At the PET-OMAD-S+D3(BJ) (machine-learned potential) level, In6As3SbP2 in P31m ([0001] axis strained uniaxially by -1%) shows a V/N of 27.1 Å³ per atom.
According to r2SCAN meta-GGA, HfTa3C4 in Pmmm (remark: doubtful: the k-mesh, or the interpolation on it, may be too coarse) has a Fermi-level density of states of 0.321 states/eV per atom.
According to DFT (PBEsol), C7Si in P3m1 has a hole effective mass (harmonic mean over directions) of 0.610 m₀.
At the DFT-LDA level, In2S2Se in P-3m1 shows a D(E) averaged from about 0.2 eV below to about 0.2 eV above EF of 0.396 states/eV per atom.
According to WC, manganous sulfide in R-3m (uniaxial ε_[0001] = +1.6%, ε⊥ = 0) has a maximum atom-resolved spin moment of 4.130 μB, an energy relative to the unstrained structure of 1.728 meV atom⁻¹ and a longitudinal stress in uniaxial tension (+) or compression (−) of 2.076 GPa. Measurements on unstrained MnS (α, Fm-3m) find an ordered moment of 5 μB (for Mn, low temperature, neutron diffraction).
According to DFT (PBEsol), ordered Si0.5Ge0.25Sn0.25 in P3m1 ([1-100] axis strained uniaxially by -0.75%) has an avg. transverse strain εT of 0.209 %.
According to DFT (PBEsol), Sc2O2Se in I4/mmm has a formation energy of -2.97 eV atom⁻¹.
At the DFT (PBE) level, nickel diarsenide in Fm-3m (remark: without LO-TO splitting) shows a highest optical phonon frequency at Γ of 167 cm-1.
According to DFT (PBE), titanium orthosilicate in Cmmm (uniaxial ε_[100] = -2.25%, ε⊥ = 0) has a lowest optical phonon frequency at Γ (imaginary shown as negative) of 150.6 cm-1.
At the DFT (PBEsol) level, NbW in Cmmm shows an a of 3.205 Å, a unit-cell edge length b of 4.516 Å, a lattice parameter c of 4.541 Å, a density of 13.98 g/cc, an avg. NN distance rNN of 2.769 Å and a shortest interatomic distance involving W of 2.769 Å.
According to WC, VTeF2 in P4/mmm (remark: not the ground state) has a formation energy of -1.89 eV atom⁻¹.
At the DFT (PBE) level, ordered InAs0.625Sb0.375 in Cm shows a V/N of 31.8 Å³ per atom.
According to DFT-LDA, ordered Sr0.5Ca0.5Te in R-3m has a lowest optical phonon frequency at Γ (imaginary shown as negative) of 91.69 cm-1, a ⟨ε∞⟩ of 6.777, a n∞ (orientational average) of 2.603 and an optical anisotropy Δn (ne − no) of 0.006.
According to DFT (PBE), Zr3WO8 in P1 has a formation energy of -2.90 eV atom⁻¹.
At the DFT (PBEsol) level, K2TaBiO6 in P4/mmm shows a V/N of 13.6 Å³ per atom.
At the DFT (PBEsol) level, K2CuLaCl6 in Fm-3m (at 8 GPa) shows a calculated min. direct gap of 2.668 eV.
At the DFT (PBEsol) level, MnPtNi2 in Pmmm (remark: not the ground state) shows a density of 12.60 g/cc, an a of 2.648 Å and a ⟨d⟩ from the Mn site to its 12 NNs of 2.558 Å.
According to rev-vdW-DF2, t-tellurium ([0001] axis strained uniaxially by +2.4%) (remark: without LO-TO splitting) has a highest optical phonon frequency at Γ of 118 cm-1. In the lab, unstrained Te (crystalline tellurium (helical chains), P3121) shows a highest zone-centre phonon of 144 cm⁻¹ (Raman spectroscopy).
According to DFT (PBEsol), RuAl2 in I4/mmm (external pressure of 4 GPa) (remark: without LO-TO splitting) has a highest optical phonon frequency at Γ of 468 cm-1.
According to DFT-LDA, CoCuAl4 in I422 has a density of 4.711 g/cc, an avg. NN distance rNN of 2.448 Å, an a of 5.831 Å, a lattice parameter c of 4.777 Å and a ⟨d⟩ from the Co site to its 10 NNs of 2.460 Å.
At the HSE06@PBE level, ordered Hf0.5Zr0.5S1.5Se0.5 in P3m1 (uniaxial ε_[0001] = +2%, ε⊥ = 0) shows a calculated min. direct gap of 2.283 eV.
At the DFT (PBEsol) level, LuYAl2O6 in P4/mmm (on the lattice of LaYAl2O6) shows an avg. NN distance rNN of 2.014 Å and a ⟨d⟩ from the Lu site to its 12 NNs of 2.629 Å.
At the optB88-vdW level, Hf2Ti2C3N in R3m (external pressure of 12 GPa) shows a V/N of 10.7 Å³ per atom.
According to DFT (PBE), copper aluminum dioxide in R3m has a density of 4.427 g/cc, an avg. NN distance rNN of 1.837 Å, an a of 3.128 Å, a lattice parameter c of 16.27 Å and a ⟨d⟩ from the Al site to its 4 NNs of 1.838 Å. Measurements on CuAlO2 (rhombohedral, R-3m) find a density of 5.104 g/cm³ (X-ray).
According to DFT (PBE), HfFe6Ge6 in P6/mmm (spins ferromagnetic) has a D(E) averaged from about 0.4 eV below to about 0.4 eV above EF of 0.902 states/eV per atom, a spin polarization P close to the Fermi level of -37.83 % and a maximum atom-resolved spin moment of 1.384 μB. Experiment gives HfFe6Ge6 (P6/mmm) an ordered moment of 1.9 μB (for Fe, at a low temperature, by neutron diffraction, on a powder).
According to PBE+D3(BJ), Li2VF6 in P-3m1 has a calculated band-gap energy of 0.00 eV.
At the DFT-LDA level, wurtzite aluminium arsenide in P6_3mc shows a calculated min. direct gap of 1.808 eV. As measured, AlAs (phase not stated) has a smallest direct gap of 3.13 eV (4 K).
At the GFN1-xTB (tight binding) level, NbWS4 in Cm (-2.4% (100) biaxial strain) shows a D(E) averaged from about 0.2 eV below to about 0.2 eV above EF of 0.646 states/eV per atom and an average in-plane stress (tensile positive) of -5.035 GPa.
At the r2SCAN meta-GGA level, rock-salt barium monosulfide in Fm-3m ([110] axis strained uniaxially by +2%) shows a V/N of 33.7 Å³ per atom. In experiments on unstrained BaS (Fm-3m), the volume is 32.58 Å³/atom (diffraction).
At the DFT (PBE) level, SnAs2S4 in Pnma shows a density of 4.013 g/cc, an avg. NN distance rNN of 2.417 Å, an a of 9.558 Å, a unit-cell edge length b of 3.725 Å, a lattice parameter c of 18.44 Å and a ⟨d⟩ from the Sn site to its 6 NNs of 2.949 Å.
At the PBE+D3(BJ) level, ordered Ta0.5Nb0.5WSe4 in P-6m2 shows a lowest optical phonon frequency at Γ (imaginary shown as negative) of 15.05 cm-1.
At the DFT (PBEsol) level, W4MoN5 in P-6m2 (-1.6% biaxial strain in the (0001) plane) shows a calculated band-gap energy of 0.00 eV.